Simulation summary

At the LDA level, orthorhombic iron monoselenide in Cmme (under 1 GPa pressure) shows a density of states within about 0.4 eV of the Fermi energy of 0.602 states/eV per atom and a largest on-site spin moment of 1.570 Bohr magnetons.
Measurements on Ni0.5Pt0.5 (alloy, Fm-3m) find an ordered moment of 0.28 μB (for Ni, magnetic diffuse neutron scattering). At the RPBE level, L10 NiPt in P4/mmm (spins alternating (001) planes) (remark: doubtful: the cell isn't fully relaxed) shows a density of states within about 0.4 eV of the Fermi energy of 1.792 states/eV per atom, a largest on-site spin moment of 0.502 Bohr magnetons and an energy with respect to the ferromagnetically initialized state of 60.31 meV per Ni atom.
According to r²SCAN, WIrO4 in Pmmm has a density of states within about 0.4 eV of the Fermi energy of 0.464 states/eV per atom.
At the WC level, hexagonal RbAg4In6 in P-6m2 (under 2 GPa pressure) shows a density of states within about 0.4 eV of the Fermi energy of 0.316 states/eV per atom.
According to PBEsol, Co4B3 in C2/c has a density of states within about 0.4 eV of the Fermi energy of 0.924 states/eV per atom, an electron spin polarization in an energy window around E_F of -18.92 % and a largest on-site spin moment of 0.247 Bohr magnetons.
At the PBEsol level, monoclinic Si2CGe in Cm (under biaxial strain of -2.4% in the (010) plane) shows a density of states within about 0.4 eV of the Fermi energy of 0.157 states/eV per atom and an average in-plane stress (tensile positive) of -6.112 GPa.
At the SCAN level, SnSi2 in Cm (remark: doubtful) shows a density of states within about 0.4 eV of the Fermi energy of 0.077 states/eV per atom.
At the PBEsol level, tetragonal Fe7CoNi6 in P4/mmm (under uniaxial strain of +2.4% in the [001] direction, other dimensions fixed) shows a density of states within about 0.4 eV of the Fermi energy of 0.949 states/eV per atom, an electron spin polarization in an energy window around E_F of -25.24 %, a largest on-site spin moment of 2.535 Bohr magnetons, a ΔE vs. the undeformed cell of 5.583 meV atom⁻¹ and a uniaxial stress σ (positive in tension) of 6.955 GPa.
According to PW91, trigonal AgCu2In in P3m1 (remark: doubtful) has a density of states within about 0.4 eV of the Fermi energy of 0.254 states/eV per atom.
According to rSCAN, tetragonal K3BiNb2O9 in P4mm (under biaxial strain of +1.2% in the (001) plane) has a density of states within about 0.4 eV of the Fermi energy of 0.148 states/eV per atom.
As measured, NiMnSb (half-Heusler, F-43m) has an ordered moment of 3.85 μB (for Mn, spin moment only, XMCD sum rules). At the PBEsol level, tetragonal NiMnSb in I-4m2 (remark: not the ground state) shows a density of states within about 0.4 eV of the Fermi energy of 0.573 states/eV per atom and a largest on-site spin moment of 3.630 Bohr magnetons.
At the RPBE level, rhombohedral Au2CuSn3 in R-3c (under 4.5 GPa pressure) (remark: doubtful: the average over energy may be far from the value at the Fermi level itself, and can even change the other way) shows a density of states within about 0.4 eV of the Fermi energy of 0.330 states/eV per atom.
According to r²SCAN, HfMo2N3 in P63/mmc (+1% biaxial strain in the (11-20) plane) has a density of states within about 0.4 eV of the Fermi energy of 0.333 states/eV per atom, a ΔE vs. the undeformed cell of 4.327 meV atom⁻¹ and an average in-plane stress (tensile positive) of 6.729 GPa.
According to LDA, orthorhombic Pd2Au2In3Sn in Amm2 has a density of states within about 0.4 eV of the Fermi energy of 0.340 states/eV per atom.
According to r²SCAN, W2MoN3 in Imm2 has a density of states within about 0.4 eV of the Fermi energy of 0.521 states/eV per atom.
According to r2SCAN+rVV10, monoclinic HfZrTa3NbC6 in Cm (uniaxial [001] strain of +0.75%) has a density of states within about 0.4 eV of the Fermi energy of 0.287 states/eV per atom.